Computed values

At the rVV10 level, HfSnTe4 in P-1 (remark: doubtful: it relaxed to a cell whose proportions differ from the given one's by over 8%) shows a cell volume per atom of 33.5 Å³/atom.
According to r²SCAN+D3(BJ), SrZnO₂ in P3₁21 has a cell volume per atom of 15.0 Å³/atom. When SrZnO2 (Pnma) is measured, the volume is 13.90 Å³/atom (diffraction).
According to optB88-vdW, La2SnSe in R-3m has a cell volume per atom of 32.6 Å³/atom.
According to HSE06, In₄GaPAs₄ in Imm2 has a cell volume per atom of 26.7 Å³/atom.
At the PBEsol level, Sc2Pt4Cu2B in I4/mmm shows a cell volume per atom of 14.3 Å³/atom.
According to PBE0, Ag₄SiGeTe₆ in Cm has a cell volume per atom of 31.0 Å³/atom.
At the PBEsol level, NiSnP in F-43m shows a cell volume per atom of 16.9 Å³/atom.
According to optB88-vdW, Sr₂SeH₂ in I4/mmm has a cell volume per atom of 20.4 Å³/atom.
At the LDA level, C₂BrNO in P-1 (at 4.5 GPa) shows a cell volume per atom of 13.7 Å³/atom.
At the PBEsol level, half-Heusler ErPdBi shows a cell volume per atom of 24.4 Å³/atom.
According to PBEsol, LaCoAl₅ in P4/mmm (at 3 GPa) has a cell volume per atom of 17.6 Å³/atom.
At the r2SCAN level, Zn4AlGa3O10 in Fmm2 shows a cell volume per atom of 10.5 Å³/atom.
At the Stillinger-Weber (force field) level, CdHgS₂ in P-4m2 shows a cell volume per atom of 25.0 Å³/atom.
According to r2SCAN, Ta₃Si in Pm-3m has a cell volume per atom of 16.7 Å³/atom.
At the PET-OMAD-S (machine-learned potential) level, Sc₂InN₃ in Immm shows a cell volume per atom of 11.6 Å³/atom.
According to r2SCAN, PbSn₂Se₂Te in P3m1 has a cell volume per atom of 29.6 Å³/atom.
According to PET-OMat-S (machine-learned potential), CrSi₂ in Fddd (+1% biaxial strain in the (001) plane) has a cell volume per atom of 12.0 Å³/atom. In experiments on unstrained CrSi2 (P6422), the volume is 12.02 Å³/atom (diffraction).
According to MACE-MPA-0 (machine-learned potential), InAl₂N₃ in I-4m2 (-0.5% biaxial strain in the (001) plane) has a cell volume per atom of 12.1 Å³/atom.
At the vdW-DF-cx level, NaAgF₆ in R-3m (at 1.5 GPa) shows a cell volume per atom of 12.9 Å³/atom.
According to r2SCAN, CuBi₂MnO₆ in C2/m (remark: not the ground state) has a cell volume per atom of 12.1 Å³/atom.
At the PBEsol level, RbInW₂O₈ in P-3m1 shows a cell volume per atom of 18.9 Å³/atom. When it is measured, the volume is 18.70 Å³/atom (diffraction).
At the PBEsol level, AgGaO₂ in I-42d (+2.4% uniaxial strain along [110]) shows a cell volume per atom of 13.4 Å³/atom. In the lab, unstrained AgGaO2 (Pna21) shows a volume of 13.59 Å³/atom (293 K, diffraction).
According to r2SCAN, TlNaCdSnS₄ in I-4 has a cell volume per atom of 26.8 Å³/atom.
At the MACE-MPA-0 (machine-learned potential) level, YCuGe in P6₃mc shows a cell volume per atom of 19.2 Å³/atom.